Crystal; Space group; Case; observed; Theory; Remark; Result
rhombohedral CaO2V; R-3m, no. 166; -; -; HSE06; -; "bulk modulus K at the HSE06 level 147 GPa; G_HSE06 97 GPa; modulus of elasticity (HSE06) 238 GPa"
monoclinic Pt3Si; -; -; Pt3Si (phase not stated): formation enthalpy -210.9 kJ/mol; revTPSS; -; heat of formation -0.6 eV atom⁻¹
orthorhombic lutetia (Lu2O3); Pnma, no. 62; -; Lu2O3 (cubic, Ia-3): band gap 5.8 eV; HSE06; -; calculated smallest direct band-gap energy Eg,dir 5.76 eV
(001) tetragonal CsK3Li12O16Si4 surface; I4/m, no. 87; -; -; r2SCAN; -; valence band maximum below the vacuum level 4.6 eV
GdPdAl; Pnma; -; -; r2SCAN; -; "max. atomic moment 7.11 μ_B; magnetisation μ0M 0.00 T; absolute value of the spin polarization at EF 0.00 %; ferromagnetic stabilization energy relative to the lowest competing magnetic order -9 meV per magnetic atom"
tetragonal EuGe4In2Ir4; I-42m, no. 121; -; -; r2SCAN; -; "max. atomic moment 6.80 μ_B; magnetisation μ0M 0.00 T; ferromagnetic stabilization energy relative to the lowest competing magnetic order -5 meV per magnetic atom"
monoclinic Mn2RhSe4; C2/m, no. 12; -; -; r2SCAN; -; heat of formation -0.7 eV atom⁻¹
tetragonal CuHfNb; P4/nmm, no. 129; -; -; r2SCAN; -; "calculated density 10.82 g/cm³; decomposition energy (negative if stable) 21 meV per atom; cohesive energy (E_coh) 5.66 eV atom⁻¹; D(EF) 0.77 per eV per atom"
(110) orthorhombic ordered GeTe0.75S0.25 surface; Pmn2_1, no. 31; -; -; r2SCAN; -; surface energy σ 0.1 J/m2
monoclinic As2BaMnO8; C2/m, no. 12; -; -; r²SCAN+U; -; "G 45 GPa; Young's modulus 109 GPa"
SnTe2; P-3m1; (0001) surface; -; vdW-DF3-opt2; -; surface energy σ 0.3 J/m2
benitoite-type BaO9Si4; -; gap: G0W0, wavelength: 193, thickness: 500; -; an independent-particle absorption spectrum (r²SCAN, shifted to G0W0's gap); -; "calculated optical absorption edge minus bandgap 1.42 eV; real part of the complex refractive index at 193 nm 1.69; birefringence at 193 nm 0.016"
lanthanum orthoferrite (LaFeO3); -; -; formation enthalpy -1351 kJ/mol, or -2.801 eV/atom (compiled experimental thermochemistry); r²SCAN+U; -; heat of formation -2.8 eV atom⁻¹
angelellite (As2Fe4O11); -; -; -; r²SCAN+U; -; "G 66 GPa; Young's modulus 169 GPa"
orthorhombic strontium selenite (SrSeO3); Pnma, no. 62; -; -; an estimate of Ce³⁺'s light (PBEsol ΔSCF and a learned potential's force constants); -; "estimated Stokes shift for trivalent cerium 0.49 eV; estimated PL linewidth of each Ce(III) doublet component at T = 300 K 283 meV"
(010) triclinic S3SiTl2 surface; P-1, no. 2; -; -; r²SCAN+rVV10; -; surface energy σ 0.2 J/m2
monoclinic AgHf8O48Ti15; Cm, no. 8; -; -; r2SCAN; the magnetic order is undecided; "max. atomic moment 0.36 μ_B; magnetisation μ0M 0.01 T; ferromagnetic stabilization energy relative to the lowest competing magnetic order 0.0 meV per magnetic atom"
hexagonal tungsten dinitride (WN2); P6_422, no. 181; -; -; HSE06; -; heat of formation -0.1 eV atom⁻¹
orthorhombic As4BaNi4Tl; Cmmm, no. 65; -; -; r2SCAN; -; "calculated density 7.31 g/cm³; decomposition energy (negative if stable) 13 meV per atom; cohesive energy (E_coh) 3.91 eV atom⁻¹; D(EF) 0.61 per eV per atom"
(031) orthorhombic Ga2Pd8Te surface; Imma, no. 74; -; -; r2SCAN; -; work function φ 4.8 eV
Sr24Hf5SiO36; P-3; -; -; HSE06; -; calculated band gap with SOC 5.02 eV
monoclinic GaHf7N16Sr8; C2/m, no. 12; treated as non-magnetic; -; r²SCANh; -; atomic volume 14 Å3/atom
(01-11) rhombohedral Cr7Mo surface; R-3m, no. 166; treated as non-magnetic; -; r2SCAN; -; work function φ 4.2 eV
MgHfO3; R-3; -; -; HSE06; -; "calculated smallest direct band-gap energy Eg,dir 6.78 eV; calculated band gap with SOC 6.74 eV"